Calculated properties

GW (G0W0 from r2SCAN) predicts that NaInGe2O6 (C2/c) (start: r²SCAN) has a theoretical band gap of 5.33 eV.
hybrid DFT (HSE06) predicts that SmLuO3 (Pnma) (remark: 4f levels left out) has a theoretical band gap of 6.17 eV.
DD-r2SCANH with spin-orbit coupling predicts that HgTeO3 (P-1) has a theoretical band gap of 4.19 eV.
DFT (r2SCAN) predicts that L12 YPd3 has a theoretical band gap of 0.00 eV. In experiments on it, the band gap is 0 eV (a metal, no gap).
DFT (r2SCAN) predicts that Al5As3S3 (Pmm2) has a theoretical band gap of 1.97 eV.
hybrid DFT (HSE06) predicts that Bi2Si2O7 (C2/m) has a theoretical band gap of 3.49 eV.
hybrid DFT (HSE06) predicts that ordered AgIn0.5Ga0.5S2 (I-4) has a theoretical band gap of 1.85 eV.
hybrid DFT (HSE06) predicts that ordered Sc2Se0.5S2.5 (C2/m) has a theoretical band gap of 0.91 eV.
rev-vdW-DF2 predicts that wurtsalt ZnZrN2 has a theoretical band gap of 2.09 eV.
r2SCAN+U gives Li5Ni2(PO4)3 (P2_1/m) a theoretical band gap of 2.91 eV.
hybrid DFT (HSE06) gives ordered Hg0.2Zn0.8S (R3m) a theoretical band gap of 1.96 eV.
r2SCAN+rVV10 gives KCeAuS3 (Cmcm) a theoretical band gap of 0.97 eV.
an optimally tuned hybrid with spin-orbit coupling gives NaGeTe2 (P-1) a theoretical band gap of 1.60 eV.
G0W0 with spin-orbit coupling predicts that Ti3GeO8 (P2/m) has a theoretical band gap of 3.38 eV.
DD-RSH-CAM with spin-orbit coupling gives Ra2Sc2O5 (Pbam) a theoretical band gap of 5.21 eV.
DFT (r2SCAN) gives AgCu2PS4 (Pmn2_1) a theoretical band gap of 1.53 eV.
hybrid DFT (HSE06) gives TiSn9O20 (C2/m) a theoretical band gap of 3.36 eV.
DFT (r2SCAN) gives half-Heusler ZrPtSn a theoretical band gap of 1.12 eV.
hybrid DFT (HSE06) gives Zn3Ta2O8 (C2/c) a theoretical band gap of 5.46 eV. Measurements on it find a band gap of 4.5 eV (powder, UV-Vis diffuse reflectance).
DFT (r2SCAN) gives LaRh6SiAs3 (P-6m2) a theoretical band gap of 0.00 eV.
hybrid DFT (HSE06) gives ordered MgTe0.75Se0.25 (P-4m2) a theoretical band gap of 3.05 eV.
DD-RSH-CAM predicts that Al2Si2O7 (C2/c) has a theoretical band gap of 9.69 eV.
hybrid DFT (HSE06) predicts that SrAl4O7 (C2/c) has a theoretical band gap of 5.55 eV. Measurements on SrAl4O7 (C2/c) find an optical gap of 5.11 eV (powder, doped with 15% Dy3+, combustion synthesis, UV absorption).
hybrid DFT (HSE06) predicts that orthorhombic BaCO3 (Pnma) has a theoretical band gap of 6.28 eV.